Calculated properties

DFT (PBEsol) run on Ca2PI (space group R-3m), -1.6% biaxial strain in the (11-20) plane finished: V/N = 28.0 Å^3/atom [observed: unstrained Ca2PI (R-3m): volume 29.75 Å³/atom (diffraction)]
DFT (PBE) run on L12 ZrIr3 (space group Pm-3m) finished: elastic modulus C44 = 201.4 GPa, Hill-averaged Poisson ratio = 0.261, longitudinal sound velocity vl (polycrystalline) = 5.183 km/s, polycrystalline shear wave velocity = 2.946 km/s, θD from the mean sound velocity = 389.9 K